{"compound": "Se4SnZn2", "space_group": "#82", "method": "vdW-DF", "calculated max. energy gap near E_F [eV]": 0.965, "calculated ε(lowest unoccupied) − ε(highest occupied) [eV]": 0.965}
{"compound": "delafossite CoO2Pt", "system": "Si_{Co}, 1 in 7", "method": "DFT (PBEsol)", "mean density of states in a window of roughly ±0.4 eV centred on E_F [states/eV per atom]": 0.413}
{"compound": "Cr2MnSe4", "space_group": "#2", "system": "Se_{i}⁰, 28-atom cell", "method": "DFT (PBEsol)", "remark": "doubtful", "net spin magnetic moment per cell [Bohr magnetons]": 0.484, "largest local spin magnetic moment μ_spin [Bohr magnetons]": 3.799}
{"compound": "niobium pentoxide", "space_group": "#11", "method": "PET-OMAD-S+D3(BJ) (machine-learned potential)", "remark": "doubtful: it relaxed to a cell whose proportions differ from the given one's by over 8%", "atomic volume [A^3/atom]": 12, "expt.": "Nb2O5 (C2/c): volume = 11.91 Å³/atom (diffraction)"}
{"compound": "S2Sb", "system": "Se_{S} (next to 1 Sb) in a sheet, 1 in 20", "method": "DFT (PBEsol)", "calculated max. energy gap near E_F [eV]": 1.224, "calculated ε(lowest unoccupied) − ε(highest occupied) [eV]": 1.224}
{"compound": "Ge6SiSn", "space_group": "#82", "system": "Pb_{Ge} (site 2 of 3), 1 in 24", "method": "PBEsol0+SOC", "calculated max. energy gap near E_F [eV]": 1.003, "calculated ε(lowest unoccupied) − ε(highest occupied) [eV]": 1.003}
{"compound": "Al7As4GaSb4", "space_group": "#160", "system": "Sn_{Sb} (site 2 of 4), 1 in 12", "method": "TM", "calculated max. energy gap near E_F [eV]": 0.209, "calculated ε(lowest unoccupied) − ε(highest occupied) [eV]": 0.000}
{"compound": "B2NiTi2", "space_group": "#127", "system": "Co_{Ni}, 1 in 8", "method": "r2SCAN meta-GGA", "mean density of states in a window of roughly ±0.4 eV centred on E_F [states/eV per atom]": 0.551}
{"compound": "Mo2STe3", "space_group": "#156", "system": "V_{Te}⁰ (site 2 of 3), 24-atom cell", "method": "HSE06 hybrid DFT", "calculated max. energy gap near E_F [eV]": 0.464, "calculated ε(lowest unoccupied) − ε(highest occupied) [eV]": 0.464}
{"compound": "Rb2NiBr4Cl2", "space_group": "I4/mmm", "system": "(101) surface, 11.6 Å film", "method": "HSE06 hybrid DFT", "calculated VBM–CBM gap [eV]": 1.0}
{"compound": "C2Ga2TaTi3", "space_group": "#156", "system": "(11-20)-oriented surface, 4.6 Å film", "method": "r2SCAN meta-GGA", "mean nearest-neighbor separation [angstrom]": 2.207, "distance between the top and bottom atomic planes of the slab [angstrom]": 3.055, "smallest interatomic separation [angstrom]": 2.010}
{"compound": "CrIr5", "space_group": "Amm2", "system": "neutral Ir vacancy (site 2 of 5), 36-atom cell", "method": "rSCAN", "mean density of states in a window of roughly ±0.4 eV centred on E_F [states/eV per atom]": 0.915}
{"compound": "C4Hf2Ti3", "space_group": "#12", "system": "Si_{C} (next to 1 Hf and 5 Ti), 1 in 12", "method": "r²SCAN+D3(BJ)", "remark": "doubtful: it includes the strain energy of another functional's geometry", "ΔE_sub [eV]": 3.1}
{"compound": "Ga4Al19InP12Sb12", "space_group": "Cm", "method": "r2SCAN meta-GGA", "calculated max. energy gap near E_F [eV]": 0.819, "calculated ε(lowest unoccupied) − ε(highest occupied) [eV]": 0.819}
{"compound": "AuCsTe", "space_group": "#51", "system": "(001)-oriented surface, 7.3 Å film", "method": "HSE06 hybrid DFT", "ionization energy [eV]": 3.8}
{"compound": "Au2NbTaZr", "space_group": "#63", "method": "PET-MAD-S 1.6 (machine-learned potential)", "arithmetic mean of the Voigt and Reuss shear moduli [GPa]": 49.34, "VRH-averaged elastic modulus E [GPa]": 132.5, "highest Γ-point phonon frequency of the simulation cell [cm^-1]": 189.7, "mixing energy relative to Nb2TaAu2 and Zr2TaAu2 in the I4/mmm structure [meV per atom]": -13.63, "isotropic Poisson ratio (VRH)": 0.343, "polycrystalline longitudinal sound velocity [km s⁻¹]": 3.891}
{"compound": "MoS3SeW", "space_group": "#26", "system": "2D form, 1 layer", "method": "rVV10", "energy of cleavage [J/m²]": 0.5}
{"compound": "NbS2Br2", "system": "Te substituting for Br in a sheet, 1 in 12", "method": "HSE06 hybrid DFT", "remark": "doubtful", "CBM depth below vacuum [eV]": 4.8}
{"compound": "triiron silicide", "space_group": "#225", "system": "Mn_{Fe} (next to 4 Fe and 4 Si), 8.33% Mn", "method": "DFT (PBEsol)", "remark": "doubtful", "mean density of states in a window of roughly ±0.4 eV centred on E_F [states/eV per atom]": 0.902, "spin polarisation of the electronic states near the Fermi level [%]": 33.60, "net spin magnetic moment per cell [Bohr magnetons]": 15.27, "largest local spin magnetic moment μ_spin [Bohr magnetons]": 2.411}
{"compound": "BaSr2LaRuZnO8", "space_group": "Amm2", "method": "DFT (PBEsol)", "largest local spin magnetic moment μ_spin [Bohr magnetons]": 1.406, "harmonic average of the effective mass of holes over crystal directions [m_0]": 2.936}
{"compound": "Ni4P2Sr", "space_group": "#136", "system": "(001)-oriented surface, 8.7 Å film", "method": "vdW-DF3-opt2", "mean density of states in a window of roughly ±0.2 eV centred on E_F [states/eV per atom]": 0.895}
{"compound": "GdSeO3Cl", "space_group": "Pnma", "system": "(010) surface, 3.5 Å film", "method": "r2SCAN meta-GGA", "E_surf [J/m²]": 0.5}
{"compound": "Cd2P2Ra", "space_group": "#164", "system": "(11-20)-oriented surface, 8.8 Å film", "method": "BEEF-vdW", "calculated minimum direct band gap [eV]": 0.601}
{"compound": "As5In7Sb2", "space_group": "#71", "system": "V_{As}⁰ (site 1 of 3), 28-atom cell, from the pure elements", "method": "r2SCAN meta-GGA", "formation enthalpy [eV]": 0.1}